Na3VB6O13 (space group P212121)
functional: revTPSS
V/N: 11.0 Å³ per atom
experiment: volume = 10.77 Å³/atom (273 K, diffraction)

Ba2ZrS4 (space group I4/mmm)
functional: revPBE
E_f: -1.88 eV/atom

hexagonal chromium disilicide
functional: LAK
lattice parameter a: 4.386 Å
cell length c: 6.335 Å
experiment: a = 4.428, c = 6.369 Å (hexagonal CrSi2 type, 300 K)

Na3MoO4Cl (space group P4/nmm)
functional: LAK
lattice parameter a: 7.397 Å
cell length c: 5.259 Å
experiment: a = 7.494, c = 5.341 Å (296 K, diffraction)

potassium metavanadate (space group Pbcm)
functional: PBE+D3
low-frequency dielectric constant: 12.8
experiment: static permittivity = 9.5 (single crystal, along Z)

NaCl-type lithium iodide
functional: DFT-LDA
lattice parameter a: 5.807 Å
experiment: a = 6 Å (rock salt, X-ray diffraction)

Pd2HfGa (space group Fm-3m)
functional: r2SCAN0
V/N: 16.0 Å³ per atom

rock-salt ytterbium arsenide
functional: AM05
lattice parameter a: 5.702 Å
experiment: a = 5.698 Å (NaCl type)

La4InSbS9 (space group P41212)
functional: revPBE+D3
V/N: 24.0 Å³ per atom
experiment: volume = 24.90 Å³/atom (293 K, diffraction)

stannite-type CCoTS
functional: PBE0
remark: in its own antiferromagnetic order
magnetic moment: 0.00 μ_B/atom

neodymium hexaboride (space group Pm-3m)
functional: DFT (PBEsol)
C33: 479 GPa
C44: 66.9 GPa
C66: 66.9 GPa
experiment: C44 = 59 GPa (single crystal, 200 K, ultrasonic)

D03 Fe3Ga (space group Fm-3m)
functional: revPBE
spin moment of iron: 2.46 Bohr magnetons
experiment: ordered moment = 2.18 μB (for Fe, 298 K, site D)

LaRu4P12 (space group Im-3)
functional: RPBE
magnetic moment: 0.00 μ_B/atom

B1 lead(II) sulfide
functional: vdW-DF3-opt2
lattice parameter a: 5.954 Å
experiment: a = 5.935 Å

Mn3B4 (space group Immm)
functional: r2SCANh
magnetic moment: 1.12 μ_B/atom

wulfenite (lead(II) molybdate) (space group I41/a)
functional: HSE06 hybrid DFT
remark: of the electrons alone, at long wavelengths
refr. index: 2.12
optical anisotropy Δn: 0.0717
experiment: refractive index = 2.402 (wulfenite, tetragonal, at 671 nm), size of the birefringence = 0.12 (wulfenite, single crystal, at 589 nm)

orthorhombic strontium hafnate (space group Pnma)
functional: HSEsol
lattice parameter a: 5.757 Å
b lattice parameter: 8.098 Å
cell length c: 5.718 Å
experiment: a = 4.069 Å (perovskite, pseudocubic one-formula cell, on the paper's own axes)

KI (space group Fm-3m)
functional: r2SCAN+rVV10
maximum phonon frequency at Γ with the non-analytical term correction: 142 cm-1
longitudinal-optical (LO) phonon frequency at the Brillouin zone center: 142 cm-1
experiment: zone-centre LO phonon = 139 cm⁻¹ (rock-salt, single crystal, from assignment of second-order Raman spectra)

layered perovskite Sr2RuO4 (space group I4/mmm)
functional: HSE06 hybrid DFT
T_Debye: 498 K
experiment: Debye temperature = 465 K (300 K, from elastic constants by resonant ultrasound spectroscopy)

CABB (space group Fm-3m)
functional: BLYP
maximum phonon frequency at Γ with the non-analytical term correction: 149 cm-1

orthorhombic SrPbO3 (space group Pnma)
functional: DFT (PBEsol)
V/N: 14.7 Å³ per atom
experiment: volume = 14.54 Å³/atom (diffraction)

NaCl-type thulium monotelluride, explicit 4f valence electrons
functional: HSE06 hybrid DFT
V/N: 33.0 Å³ per atom
experiment: volume = 31.82 Å³/atom (diffraction)

C16 Zr2Ni (space group I4/mcm)
functional: r2SCAN+rVV10
E_f: -0.30 eV/atom
experiment: formation enthalpy = -93.61 kJ/mol (298 K, direct synthesis calorimetry)

body-centered tetragonal indium
functional: revPBE
lattice parameter a: 3.372 Å
cell length c: 4.999 Å
experiment: a = 3.25, c = 4.95 Å (tetragonal, 298 K)